DFT results

AgCrTiS4 (P2), neutral S vacancy (next to 2 Ag, 1 Cr and 2 Ti), 28-atom cell by r2SCAN+rVV10 -> calculated widest band gap in the vicinity of the Fermi level 0.266 eV, calculated energy gap between occupied and unoccupied states 0.266 eV
SrPb₃Te₄ (Cmmm, No. 65), silver at the strontium position (Ag_{Sr}), 1 out of 4 by HSE06 -> calculated widest band gap in the vicinity of the Fermi level 1.284 eV, calculated energy gap between occupied and unoccupied states 0.000 eV
6H-ZnS (P6₃mc, No. 186), cadmium at the zinc position (Cd_{Zn}) (site 1 of 3), 1 out of 24 by HSE06 -> calculated widest band gap in the vicinity of the Fermi level 3.222 eV, calculated energy gap between occupied and unoccupied states 3.222 eV [lab value: undoped ZnS (6H, P63mc): band gap = 3.84 eV]
ordered In₀.₂₅Ga₀.₅Al₀.₂₅As (P4̄2m, No. 111) by HSE06 -> calculated widest band gap in the vicinity of the Fermi level 1.292 eV, calculated energy gap between occupied and unoccupied states 1.292 eV
ilmenite-type CaSnO₃, palladium at the calcium position (Pd_{Ca}), 1 out of 6 by r2SCAN+D3(BJ) -> calculated widest band gap in the vicinity of the Fermi level 1.748 eV, calculated energy gap between occupied and unoccupied states 1.748 eV [lab value: undoped CaSnO3 (R-3): band gap = 4.4 eV (powder, optical absorption)]
NaLiTe (Pnma, No. 62) by r2SCANh -> calculated widest band gap in the vicinity of the Fermi level 3.658 eV, calculated energy gap between occupied and unoccupied states 3.658 eV
InGa₃Al₂As₆ (Pm, No. 6), neutral vacancy on the gallium sublattice (V_{Ga}) (site 2 of 3), calculated in a cell of 48 atoms by HSE06 -> calculated widest band gap in the vicinity of the Fermi level 1.273 eV, calculated energy gap between occupied and unoccupied states 0.000 eV
chalcopyrite CuAlS2 (I-42d) by LDA -> calculated widest band gap in the vicinity of the Fermi level 1.571 eV, calculated energy gap between occupied and unoccupied states 1.571 eV [lab value: band gap = 3.49 eV (300 K, optical)]
RbCrC2O6 (R-3), Si substituting for C, 1 in 8 by GW (G₀W₀@HSE06) -> calculated widest band gap in the vicinity of the Fermi level 6.241 eV, calculated energy gap between occupied and unoccupied states 6.241 eV
LiAlMo₂O₈ (P1̄, No. 2), vanadium at the molybdenum position (site 1 of 2), 1 out of 8 by HSE06 -> calculated widest band gap in the vicinity of the Fermi level 2.779 eV, calculated energy gap between occupied and unoccupied states 2.294 eV, total magnetic moment per cell 1 μB, largest atomic spin magnetic moment 0.771 μB
SrNi₂V₂O₈ (R3̄, No. 148) by HSE06 -> calculated widest band gap in the vicinity of the Fermi level 4.291 eV, calculated energy gap between occupied and unoccupied states 4.291 eV, largest atomic spin magnetic moment 1.730 μB
Pb₃Sn₂S₃Te₂ (Cm, No. 8), phosphorus at the sulfur position (P_{S}) (next to 5 Pb and 1 Sn), 1 out of 9 by HSE06 -> calculated widest band gap in the vicinity of the Fermi level 0.607 eV, calculated energy gap between occupied and unoccupied states 0.000 eV
PtPbBi6I12 (R-3) by r2SCAN50 -> calculated widest band gap in the vicinity of the Fermi level 3.770 eV, calculated energy gap between occupied and unoccupied states 3.770 eV
YScGa2N4 (P2/m), neutral Sc vacancy, 32-atom cell by HSE06 -> calculated widest band gap in the vicinity of the Fermi level 2.654 eV, calculated energy gap between occupied and unoccupied states 0.000 eV
Zn₇SeTe₆ (R3m, No. 160) by HSE06 -> calculated widest band gap in the vicinity of the Fermi level 1.657 eV, calculated energy gap between occupied and unoccupied states 1.657 eV
InAl5Sb6 (Cm), Te substituting for Sb (site 6 of 6), 1 in 18 by AM05 -> calculated widest band gap in the vicinity of the Fermi level 0.689 eV, calculated energy gap between occupied and unoccupied states 0.000 eV